DFT results

Within GFN1-xTB (tight binding), rhombohedral GaInN2 in R-3m, #166 (at 16 GPa) is found to have an atomic volume of 11 Å³ per atom. Within MACE-MPA-0 (machine-learned potential), rhombohedral CdGeN2 in R3m, #160 (remark: without LO-TO splitting) is found to have an ω_max(Γ) of 737 cm-1. Within LDA, hexagonal ZrN in P63/mmc, #194 is found to have an average DOS within approximately ±0.2 eV of the Fermi level of 0.260 states/eV per atom. Within PBE, tetragonal ZnCu2 in I4/mmm, #139 (on the lattice of Ag2Zn) is found to have a mean Cu-site bond distance (CN = 12) of 2.855 angstrom. Within rev-vdW-DF2, Ge3Cl8 in P21/c (-0.8% uniaxial strain along [010]) is found to have a longest center-to-vertex distance in the Ge coordination polyhedron of 2.483 angstrom and a mean transverse strain ε_trans of 0.177 %. Within PBEsol, NiInSi in I4mm is found to have an average DOS within approximately ±0.2 eV of the Fermi level of 0.532 states/eV per atom and a mean Fermi speed of 7.753 10⁵ m/s. Within r2SCAN, tetragonal Sr5Ge3H in I4/mcm, #140 (remark: doubtful: it includes the strain energy of another functional's geometry) is found to have an enthalpy of formation of -0.7 eV per atom. tetragonal Sn2LaKO6 in P4/mmm, #123 was studied in HSE03, where its calculated band-gap energy equals 2.4 eV. Within SCAN, tetragonal MgSn5O6 in P4mm, #99 (+0.75% biaxial strain in the (001) plane) is found to have an electron effective mass m* of 0.37 mₑ. Sn2GeSi in Pmm2 (+1% uniaxial strain along [001]) was studied in rSCAN (remark: doubtful), where its average DOS within approximately ±0.2 eV of the Fermi level equals 0.049 states/eV per atom. Within vdW-DF, tetragonal Ti2HfSr3O9 in P4/mmm, #123 (at 7.5 GPa) is found to have an electron effective mass m* of 0.62 mₑ. tetragonal Pd3Co4Fe7 in P4/mmm, #123 (on the lattice of Fe7Co4Ni3) was studied in PBE, where its average DOS within approximately ±0.4 eV of the Fermi level equals 0.801 states/eV per atom, its spin polarization P close to the Fermi level equals -56.99 % and its largest local spin magnetic moment μ_spin equals 2.934 Bohr magnetons. Within PBE, cubic perovskite AlYO3 (at 5 GPa) is found to have an atomic volume of 10 Å³ per atom. In experiments on AlYO3 (P63/mmc) at ambient pressure, the volume is 12.34 Å³/atom (diffraction). Within HSE06, rhombohedral In6GaP7 in R3m, #160 is found to have a calculated band-gap energy of 1.3 eV. tetragonal PtGd2BaO5 in P4/mbm, #127 was studied in PBE+U, where its magnetic moment equals 1.6 μB/atom. orthorhombic SiO2 in Ima2, #46 (+0.75% biaxial strain in the (100) plane) was studied in PBEsol, where its atomic volume equals 18 Å³ per atom. In experiments on unstrained SiO2 (P3221), the volume is 12.57 Å³/atom (diffraction). Within revTPSS, rhombohedral In2PBi in R3m, #160 (-2.4% uniaxial strain along [11-20]) is found to have an average DOS within approximately ±0.2 eV of the Fermi level of 0.153 states/eV per atom and a mean Fermi speed of 4.099 10⁵ m/s. rhombohedral Al2AsSb in R3m, #160 was studied in PBEsol+D3(BJ), where its directional harmonic mean hole mass ⟨1/mh*⟩⁻¹ equals 0.206 mₑ, its Voigt–Reuss–Hill shear modulus equals 33.42 GPa, its VRH Young's modulus equals 85.47 GPa, its elastic stiffness constant C11 equals 115.6 GPa and its elastic stiffness constant C12 equals 41.46 GPa. tetragonal TiHfSiGeO8 in I-4m2, #119 (on the lattice of HfZrSiGeO8) was studied in PBEsol (remark: doubtful), where its electron effective mass m* equals 3.34 mₑ. Within PBE, tetragonal Cs2Ge2Cl3Br3 in P-4m2, #115 is found to have an electron effective mass m* of 0.17 mₑ. monoclinic NbTi2N3 in C2/m, #12 (+2.4% shear strain between [010] and [100]) was studied in PET-MAD-S 1.6 (machine-learned potential), where its energy relative to the unstrained structure equals 2.300 meV atom⁻¹ and its tangential stress equals 3.136 GPa. hexagonal SrFCl in P63/mmc, #194 was studied in revPBE, where its minimum optical phonon frequency ω_min at the Γ point (imaginary modes negative) equals 62.50 cm-1. Within PBE, LiNbO3-type TiZnO3 in R3c, #161 (+1.5% uniaxial strain along [1-100]) (remark: doubtful) is found to have an electron effective mass m* of 2.11 mₑ. Within PET-OMat-S+D3(BJ) (machine-learned potential), trigonal AlGa2In3As6 in P3m1, #156 is found to have a Voigt–Reuss–Hill shear modulus of 29.05 GPa, a VRH Young's modulus of 74.98 GPa, an elastic stiffness constant C11 of 99.69 GPa, an elastic stiffness constant C12 of 43.16 GPa, an elastic stiffness constant C13 of 32.57 GPa and an elastic stiffness constant C33 of 121.9 GPa.